First-principles data

Measurements on AuCsI3 (I4/mmm) find a volume of 41.49 Å³/atom (297 K, diffraction). HSE06 hybrid DFT predicts that tetragonal AuCsI<sub>3</sub> perovskite in #139 has a mean atomic volume of 44.6 Å^3/atom.
Experimentally, Hg3Tl2Te4 (C2/c) has a volume of 31.42 Å³/atom (293 K, diffraction). BEEF-vdW predicts that Hg<sub>3</sub>Tl<sub>2</sub>Te<sub>4</sub> in #15 has a mean atomic volume of 37.4 Å^3/atom.
In the lab, Cs3Sb2I9 (P-3m1) shows a volume of 46.04 Å³/atom (diffraction). revPBE gives Cs<sub>3</sub>Sb<sub>2</sub>I<sub>9</sub> in #164 a mean atomic volume of 56.3 Å^3/atom.
In the lab, TeO2 (P41212) shows a volume of 14.70 Å³/atom (diffraction). HSE06+D3 predicts that alpha-TeO<sub>2</sub> has a mean atomic volume of 14.3 Å^3/atom.
When MoNa2O4 (Fd-3m) is measured, the volume is 13.50 Å³/atom (298 K, diffraction). LAK gives MoNa<sub>2</sub>O<sub>4</sub> in #227 a mean atomic volume of 13.1 Å^3/atom.
In experiments on Os (P63/mmc), the volume is 13.99 Å³/atom (diffraction). MS2 gives hcp Os a mean atomic volume of 13.8 Å^3/atom.
When W2BiSmO9 (Pnma) is measured, the volume is 14.09 Å³/atom (293 K, diffraction). DFT-LDA gives W<sub>2</sub>BiSmO<sub>9</sub> in #62 a mean atomic volume of 13.6 Å^3/atom.
PBE+U gives WAg<sub>2</sub>O<sub>4</sub> in #34 a mean atomic volume of 14.4 Å^3/atom.
Measurements on SnTl2S3 (C2/m) find a volume of 27.15 Å³/atom (diffraction). rev-vdW-DF2 gives SnTl<sub>2</sub>S<sub>3</sub> in #12 a mean atomic volume of 27.6 Å^3/atom.
When KNb3O8 (Cmcm) is measured, the volume is 14.91 Å³/atom (diffraction). DFT (PBEsol) gives KNb3O8 in Cmcm a mean atomic volume of 15.0 Å^3/atom.
In experiments on Fe2VSn (Fm-3m), the volume is 13.23 Å³/atom (diffraction). revPBE predicts that Fe2VSn in Fm-3m has a mean atomic volume of 13.9 Å^3/atom.
In the lab, YH2 (Fm-3m) shows a volume of 11.71 Å³/atom (diffraction). DFT (PBEsol) gives δ-YH<sub>2</sub> a mean atomic volume of 11.4 Å^3/atom.
SCAN predicts that A15 GaV<sub>3</sub> has a mean atomic volume of 13.8 Å^3/atom.
RPBE predicts that alpha-W<sub>2</sub>YbKO<sub>8</sub> has a mean atomic volume of 14.2 Å^3/atom.
Experiment gives EuK2GeSe5 (P21/c) a volume of 29.22 Å³/atom (167 K, diffraction). DFT (PBE) gives EuK<sub>2</sub>GeSe<sub>5</sub> in #14 (remark: it relaxed far from the starting structure) a mean atomic volume of 30.0 Å^3/atom.
Experimentally, Pb3Sc5 (P63/mcm) has a volume of 23.90 Å³/atom (diffraction). optB88-vdW gives Pb<sub>3</sub>Sc<sub>5</sub> in #193 a mean atomic volume of 24.2 Å^3/atom.
As measured, Tl2Te (C2/c) has a volume of 32.68 Å³/atom (293 K, diffraction). RPBE predicts that Tl<sub>2</sub>Te in #15 (remark: it relaxed far from the starting structure) has a mean atomic volume of 41.6 Å^3/atom.
In experiments on Tb2Ba3P4S16 (Pbcn), the volume is 24.74 Å³/atom (293 K, diffraction). HSE06 hybrid DFT predicts that Tb<sub>2</sub>Ba<sub>3</sub>P<sub>4</sub>S<sub>16</sub> in #60 has a mean atomic volume of 25.6 Å^3/atom.
PBE0 gives Heusler InTiNi<sub>2</sub> a mean atomic volume of 13.9 Å^3/atom.
Experiment gives RbBr (Fm-3m) a volume of 40.65 Å³/atom (diffraction). r2SCAN meta-GGA predicts that rock salt RbBr in #225 has a mean atomic volume of 41.5 Å^3/atom.
In experiments on WNiO4 (P2/c), the volume is 10.65 Å³/atom (diffraction). r2SCAN+D4 predicts that monoclinic WNiO<sub>4</sub> has a mean atomic volume of 10.5 Å^3/atom.
As measured, NaAsS2 (P21/c) has a volume of 23.13 Å³/atom (diffraction). r2SCAN-L predicts that NaAsS2 in P21/c has a mean atomic volume of 23.4 Å^3/atom.
r2SCAN+rVV10 gives Mo<sub>2</sub>FeRbO<sub>8</sub> in #164 a mean atomic volume of 17.0 Å^3/atom.
Experiment gives Ir2La (Fd-3m) a volume of 18.92 Å³/atom (diffraction). revPBE predicts that C15 Ir<sub>2</sub>La has a mean atomic volume of 19.6 Å^3/atom.